When B2 RhY (at 4 GPa) is calculated with GGA-PBE, the cell volume per atom is 20 Å³ per atom. Experimentally, RhY (Pm-3m) at ambient pressure has a volume of 19.77 Å³/atom (diffraction).
We ran PET-MAD-S 1.6 (machine-learned potential) on BaSb2 [P21/m] (-1.2% uniaxial strain along [001]) (remark: doubtful: it relaxed to a cell whose proportions differ from the given one's by over 8%) and found that its cell volume per atom is 36 Å³ per atom.
When PtAu [P4/mmm] (+0.5% biaxial strain in the (110) plane) is calculated with GGA-PBEsol, the cell volume per atom is 16 Å³ per atom.
We ran GFN1-xTB (tight binding) on Ti5SiN8 [F-43m] (+1% biaxial strain in the (001) plane) and found that its cell volume per atom is 9 Å³ per atom.
We ran PBE+D3 on InGaN2 [P3m1] and found that its cell volume per atom is 14 Å³ per atom.
We ran GGA-PBE on tetragonal AlCo<sub>2</sub>Ga [P4/mmm] and found that its cell volume per atom is 12 Å³ per atom.
When rhombohedral CCrNNb [R3m] is calculated with GGA-PBE, the cell volume per atom is 10 Å³ per atom.
We ran revPBE on ZrNbSi4 [Amm2] and found that its cell volume per atom is 16 Å³ per atom.
We ran r²SCAN on HfGeTi2O8 [P2] (-1.2% biaxial strain in the (001) plane) and found that its cell volume per atom is 12 Å³ per atom.
When B2 CoAl [Pm-3m] is calculated with CHGNet 0.3.0 (machine-learned potential), the cell volume per atom is 12 Å³ per atom.
When CsCl-type RuTi is calculated with GGA-PBEsol, the cell volume per atom is 14 Å³ per atom. Measurements on RuTi (Pm-3m) find a volume of 14.47 Å³/atom (diffraction).
When cubic GeO<sub>4</sub>Si [F-43m] is calculated with RPBE, the cell volume per atom is 20 Å³ per atom.